DFT results

Crystal  Symmetry  Functional  V/N [Å³/atom]  experiment
Hf3C2N  P-3m1  r²SCAN  12  -
PbZrO3  Pba2, #32  r²SCAN  15  PbZrO3 (Pbam): volume = 14.27 Å³/atom (100 K, diffraction)
rutile PtO2  P42/mnm, #136  r²SCAN  11  -
BaBiSbO6  P-31c  r²SCAN  17  -
BaAlGeH  P3m1, #156  r²SCAN  22  volume = 21.32 Å³/atom (300 K, diffraction)
ZrFeP  Pnma, #62  r²SCAN  15  -
hexagonal TaB2  -  r²SCAN  9  volume = 8.98 Å³/atom (diffraction)
Ba3NbAs3O  Pnma, #62  r²SCAN+rVV10  32  -